Within DFT (PBEsol), ZrHfGeSi3N8 (space group Pm, No. 6) is found to have an ε(0) of 12.0.
Within DFT (PBEsol), Sn2BiNaO6 (space group R3, No. 146) is found to have an ε(0) of 18.7.
When AlP (F-43m) is measured, the static permittivity is 9.8 (compilation). zinc-blende AlP (space group F-43m, No. 216) was studied in DFT (PBE), where its ε(0) equals 10.4.
Li8Se3S (space group Pm-3m) was studied in DFT (PBE), where its ε(0) equals 8.1.
B2AsN (space group Cm, No. 8) was studied in r2SCAN meta-GGA, where its ε(0) equals 9.7.
Within DFT (PBE), Ca3BaF4Cl4 (space group I4mm, No. 107) is found to have an ε(0) of 19.5.
Within DFT (PBE), Ga4TeSeS2 (space group Pm, No. 6) (remark: doubtful) is found to have an ε(0) of 13.7.
Within DFT (PBEsol), CdLi2SiO4 (space group Pmm2, No. 25) is found to have an ε(0) of 14.7.